DFT results

formula, space group, case, observed, theory, remark, theoretical band gap [eV]
layered hexagonal AlN, P6_3/mmc, -, "AlN (wurtzite, P63mc): band gap = 6.1 eV (0 K)", SCAN, -, 3.84
KF, Fm-3m, -, band gap = 10.9 eV, GGA-PBEsol, -, 6.13
WSeTe, P-3m1, -, -, r²SCAN+D3(BJ), -, 0.21
NiH, Fm-3m, "(001) surface, 7.3 Å film", -, GGA-PBE, -, 0.00
TiO2-II, Pbcn, -, "TiO2 (Pbcn): optical gap = 3.18 eV (nanostructure, roughly, taken as an indirect gap, at an unstated temperature, by EELS and diffuse reflectance, on a nanocrystalline powder)", HSE06 hybrid DFT, -, 4.11
B3AlP2As2, Cm, "(010)-oriented surface, film 6.8 angstroms in thickness", -, GGA-PBEsol, -, 0.33
c-BN, -, "(110)-oriented surface, film 5.1 angstroms in thickness", "bulk BN (zincblende, F-43m): band gap = 6.4 eV (300 K, indirect)", WC, -, 2.45
β-Ge3N4, P63/m, -, -, GGA-PBE, -, 2.22
bcc Fe, Im-3m, "(001)-oriented surface, film 9.8 angstroms in thickness", "bulk Fe (Im-3m): band gap = 0 eV (a metal, no gap)", GGA-PBE, -, 0.00
Sr2PbO4-type Cd2SnO4, -, "(010)-oriented surface, film 14.9 angstroms in thickness", -, HSE06@PBE, -, 1.89
rhombohedral Bi2Se3, -, "nanosheet, thickness of 3 layers", "Bi2Se3 (tetradymite-type, 2 quintuple layers, R-3m): optical gap = 0.8 eV (few layers, film, 2 layers, optical absorption)", r2SCAN meta-GGA, -, 0.72
Ga3AsSbP, Cm, -, -, B3LYP+D3(BJ)-ATM, -, 1.28
Ge2SiN4, P2_1/m, "(010)-oriented surface, film 6.1 angstroms in thickness", -, GGA-PBE, -, 1.31
ZrS, P6_3/mmc, "(10-10)-oriented surface, film 11.6 angstroms in thickness", "bulk ZrS (NaCl type, Fm-3m): band gap = 0 eV (a metal, no gap)", r2SCAN meta-GGA, -, 0.00
I-Cu2WS4, I-42m, "nanosheet, thickness of 3 layers", "bulk Cu2WS4 (I-42m): band gap = 2.1 eV (powder, diffuse reflectance)", DFT-LDA, -, 1.43
fluorite CdF2, -, -, band gap = 8.0 eV (cubic fluorite), PBEsol0, -, 5.78
orthorhombic-I HfO2, Pbca, "(001)-oriented surface, film 5.0 angstroms in thickness", bulk HfO2 (amorphous): band gap = 5.7 eV (electron energy loss spectroscopy), HSE06@PBE, -, 4.97
LaScTe, -, "(100) thin film, approximately 9 Å thick, indexed in the ordered unit cell, with Nb on the outermost Sc sites", -, GGA-PBE, -, 0.00
alpha-quartz GeO2, -, "(10-11)-oriented surface, film 10.5 angstroms in thickness", "bulk GeO2 (hexagonal, quartz type, P3121): band gap = 6.6 eV", HSE06@PBE, -, 2.64
CuPt-ordered InAlP2, -, "(11-20)-oriented surface, film 8.0 angstroms in thickness", "Al0.5In0.5P (alloy, F-43m): smallest direct gap = 2.69 eV (film, 5 K)", HSE03, -, 1.93
SrCdGeTe4, -, "(100) thin film, with a thickness of about 13 Å, orientation given in the ordered crystal's own axes", -, GGA-PBE, -, 0.62
K2S, Fm-3m, "(111)-oriented surface, film 17.0 angstroms in thickness", -, GGA-PBEsol, -, 2.18
hcp Ag, P6_3/mmc, "(0001)-oriented surface, film 4.7 angstroms in thickness", "bulk Ag (phase not stated): band gap = 0 eV (a metal, no gap)", MS2, -, 0.00
PbSb2O6-type CaSb2O6, -, "(11-20)-oriented surface, film 5.3 angstroms in thickness", "bulk CaSb2O6 (P-31m): band gap = 5.0 eV (powder, optical)", r2SCAN meta-GGA, -, 2.87
tetradymite-type Bi2SeTe2, -, "nanosheet, thickness of 3 layers", "bulk Bi2SeTe2 (kawazulite, rhombohedral tetradymite-type, R-3m): band gap = 0.3 eV (single crystal, 295 K, infrared reflectance with Kramers-Kronig analysis)", PBE+D3(BJ), -, 0.38
GaAlN2, Pmc2_1, "(010)-oriented surface, film 5.5 angstroms in thickness", -, HSE06@PBE, -, 3.34
B2NP, R3m, "(11-20) surface, 7.3 Å film", -, GGA-PBEsol, doubtful: the gap is so narrow that the bands may be crossed or inverted, 0.14
H5AsP2O10, P-1, -, -, rev-vdW-DF2, -, 3.88
Co4Si3Ge, R3, -, -, r²SCAN0, -, 0.00
Fe2Si, P-3m1, -, -, DFT-LDA, -, 0.00
MgCu, P4mm, "(110) surface, 4.4 Å film", -, r2SCAN meta-GGA, -, 0.00
CdHgSSe, R3m, "(11-20)-oriented surface, film 8.6 angstroms in thickness", -, HSE06+D3(BJ), -, 1.89